When tetragonal GaNaSe2 in I4/mcm is calculated with r2SCAN, the mean atomic volume is 23 Å3/atom.
We ran PBE+D3(BJ) on monoclinic InBiSb2Te6 in Cm (uniaxial strain ε = +2% along [010]) and found that its d_max from Sb to its first coordination shell is 3.235 Å and its mean strain normal to the load axis is -0.713 %.
We ran SCAN on orthorhombic ordered Mg0.75Hg0.25O in Cmmm (-1.5% equibiaxial strain in (100)) and found that its mean atomic volume is 10 Å3/atom.
We ran PBE0@PBE on monoclinic TaBiBa2O6 (+1% equibiaxial strain in (001)) and found that its computed lowest direct bandgap is 4.467 eV. As measured, TaBiBa2O6 (R-3) has a band gap of 3.2 eV (film, 40 nm, optical absorption).